[r²SCAN] Pb2WO5 [#12]: E_f = -1.9 eV atom⁻¹
[VASP (PBE, initial state)] +0.5% strained surface of H3C–Si–O–Si(O)(O)–NH2 dimers: O 1s XPS peak shift = -0.42 eV, right-atom Si 2p BE shift = 1.41 eV
[our DFT code (PBEsol)] Si: silicon with 2 Al and 1 As added, and 1 Si removed, in charge state +2, structure 853d1c: E_rel (start = 0) = 0.22 eV
[HSE06] 15R-ZnS [R3m]: magnetic moment = 0.0 μB per atom
[DD-r2SCANH] Sc2O2S [P63/mmc]: calculated energy gap = 3.6 eV
[r2SCAN+rVV10] La2ThBi3 (110) surface [#139]: WF = 3.3 eV
[VASP (PBEsol with hybrid band edges)] GaN, doped with 10^17.7 cm⁻³ Mg, grown at 700 °C with anion share 1: acceptor ionisation energy = 0.529 eV
[r²SCAN] AgInS2 [Pna21]: cell volume per atom = 25 Å³ per atom [measured: volume = 24.22 Å³/atom (diffraction)]
[r²SCAN] Ce2PON (01-11) surface [#156] (remark: may be polar): surface energy per unit area = 0.8 J/m^2
[r²SCAN] In2O2(CO3) [#8]: magnetic moment = 0.0 μB per atom
[r²SCAN] BaLu2O4 [#62]: cell volume per atom = 15 Å³ per atom
[our DFT code (PBE)] Ga3InAs4 strained by +2.5% and capped with Ga4PSb3, cation layer first (remark: positive if it keeps its carrier in the second material): ΔE_v = -0.342 eV, conduction band offset (CBO) = 0.344 eV
[VASP (PBEsol)] As-doped Si with a dopant concentration of 6×10¹⁴/cm³ and +0.1% strain (remark: the next with an even envelope): energy separation to the next level = 6.18 meV
[r²SCAN] PbThV2O8 [#82]: E_f = -2.8 eV atom⁻¹
[r2SCAN+rVV10] EuCd2Sb2 [P-3m1] (remark: the magnetic order is undecided): largest site-resolved magnetic moment = 6.90 μB, magnetisation μ_0M = 0.56 T, abs(P(E_F)) = 70 %, energy advantage of parallel spin alignment over the best alternative arrangement = 2 meV per magnetic atom [measured: saturation moment per atom = 1.4 μB (trigonal, single crystal, in a saturating field, 2 K, isothermal magnetisation)]
[PBE] ThIr2B2 [#70]: cell volume per atom = 15 Å³ per atom